Computed values

formula	symmetry	system	method	remark	computed Eg (direct) [eV]	experimental value
hexagonal InGaS2	P-6m2	-	r2SCAN+D4	-	1.419	-
rhombohedral Cd2Zn3S3Se2	R3m	+3% uniaxial deformation along [0001]	r2SCANh	-	2.145	-
Ge3N4	P31c	-	HSE06@PBE	-	3.765	-
tetragonal In2PAs	P-4m2	-	HSE06	-	0.703	-
orthorhombic CaMgF4	Cmmm	+2.4% uniaxial deformation along [100]	GW (G0W0@PBE)	-	10.48	-
orthorhombic Cd2HgF6	Immm	ε_biax = -1% in the (100) plane	LDA	-	1.786	-
monoclinic Al6PAs5	Pm	ε_biax = -4.5% in the (001) plane	HSE06@PBE	-	1.572	-
monoclinic ZnI2O6	P21	(001) biaxial strain, ε∥ = +1.5%, ε⊥ = 0	AM05	doubtful: it relaxed to a cell whose proportions differ from the given one's by over 8%	2.216	-
tetragonal SrCu2O2	I41/amd	ε_biax = -2% in the (110) plane	PBE+D4	-	1.560	SrCu2O2 (I41/amd): band gap 3.2 eV (p-type)
Cu2ZnSnS4	I-4	+1.5% shear strain between [001] and [110]	PBEsol	doubtful: the gap is so narrow that the bands may be crossed or inverted	0.120	-
Zn2In2O5	-	freestanding sheet	PBEsol	-	1.506	-
orthorhombic InGaAlSb3	Imm2	+4.5% shear, axes [010] and [100]	HSE06@PBE	-	0.753	-
trigonal InScO3	P3m1	ε_biax = +2.4% in the (11-20) plane	GW (G0W0@PBE)	-	3.149	-
orthorhombic Sr2ZrPbO6	Amm2	-	PBEsol	-	1.344	-
tetragonal WMoO6	P4mm	pressurized to 3 GPa	LDA	doubtful: the gap is so narrow that the bands may be crossed or inverted	0.130	-
tetragonal PbCaTi2O6	I-42m	-	PBE	-	1.886	-
orthorhombic HfZr3O8	Amm2	pressurized to 5 GPa	WC	-	4.117	-
orthorhombic AuAsF4	Cmmm	pressurized to 8 GPa	r²SCAN	doubtful: the gap is so narrow that the bands may be crossed or inverted	0.046	-
hexagonal MgS	P63mc	-	PBEsol	-	3.325	-
ε-In2S3	-	-	PBEsol	-	0.717	In2S3 (β, I41/amd): smallest direct gap 2.03 eV (300 K, optical)
HfSSe	-	freestanding sheet	PBEsol	-	1.532	-
hexagonal CdZnSSe	P-6m2	same cell size and shape as PbZnSSe	r²SCAN	doubtful: the gap is so narrow that the bands may be crossed or inverted	0.312	Cd0.5Zn0.5S0.5Se0.5 (wurtzite, P63mc): band gap 2.45 eV (film, 300 K, optical transmission)
gamma-TeO2	-	ε_biax = +0.75% in the (001) plane	PBE+D3	-	3.032	unstrained TeO2 (alpha-TeO2 (paratellurite), P41212): smallest direct gap 3.79 eV (powder, diffuse reflectance spectroscopy)
Zn3S2Se	P3m1	-	HSE06@PBE	-	2.670	-